DFT results

monoclinic silver fluoride (AgF2) (P21/c, monoclinic) was studied in PBEsol, where its V/N equals 15 Å³/atom. Measurements on AgF2 (Pbca) find a volume of 13.80 Å³/atom (diffraction).
orthorhombic potassium tantalum oxide (KTaO3) (Cmmm, orthorhombic) was studied in SevenNet-0+D3(BJ) (machine-learned potential), where its V/N equals 14 Å³/atom. Measurements on KTaO3 (Pm-3m) find a volume of 12.69 Å³/atom (298 K, diffraction).